[PET-MAD-S 1.6 (machine-learned potential)] ZnSe, ε_biax = -1% in the (110) plane: energy relative to the unstrained cell = 1.733 meV/atom, mean in-plane stress, positive in tension = -1.225 GPa
[PET-MAD-S 1.6 (machine-learned potential)] Zn2SeTe [P3m1]: elastic constant C44 = 22.64 GPa, Poisson's ratio (Hill average) = 0.286, longitudinal speed of sound in a polycrystal = 4.021 km/s, transverse speed of sound in a polycrystal = 2.202 km/s, elastic Debye temperature = 248.0 K
[TPSS] LaBiTiAlO6 [No. 146]: net magnetic moment = 0.10 μB per atom
[HSE06] MgCaO2 [No. 160], under 4 GPa: calculated smallest direct gap = 5.036 eV
[r²SCAN] CdHgS2 [P-4m2], 4 + 4 superlattice: volume = 25.7 Å³ per atom
[AM05] BaAs2B2O7 [No. 155]: mean electron effective mass = 0.90 electron masses
[r²SCAN] CrCuAl [No. 129]: volume = 12.3 Å³ per atom
[SCAN+rVV10] C3GeSi6 [No. 160]: density of states within about 0.2 eV of the Fermi level = 0.145 states/eV per atom
[r²SCAN] Be4SeO3 [No. 215]: highest zone-centre vibration of the computed cell = 956.5 cm⁻¹, energy of mixing from BeSe and BeO in the F-43m structure = 451.9 meV/atom
[HSE06] KRhSe2 [No. 160], ε_biax = +1.5% in the (0001) plane: calculated band gap = 1.68 eV
[r²SCAN] TiRh2In [Fm-3m]: density of states within about 0.2 eV of the Fermi level = 0.861 states/eV per atom, mean Fermi velocity = 2.700 10⁵ m/s
[QSGW] GeSi5 [No. 119]: calculated band gap = 1.19 eV
[PET-OMat-S+D3(BJ) (machine-learned potential)] HgCd5S3Se3 [No. 156]: volume = 27.0 Å³ per atom
[GGA-PBEsol] B2 RhAl [Pm-3m], -2% biaxial strain in the (111) plane (remark: without LO-TO splitting): highest zone-center phonon frequency = 322 cm⁻¹
[DSH] ordered Mg0.5Zn0.5O [No. 115], under 1.5 GPa: calculated smallest direct gap = 5.142 eV [measured: Mg0.5Zn0.5O (alloy, P63mc): band gap = 4.5 eV (film)]
[rMS-RPBEl] AlB2-type TaB2 [No. 191], -3% strain applied along the [11-20] axis: volume = 9.0 Å³ per atom [measured: unstrained TaB2 (P6/mmm): volume = 8.98 Å³/atom (diffraction)]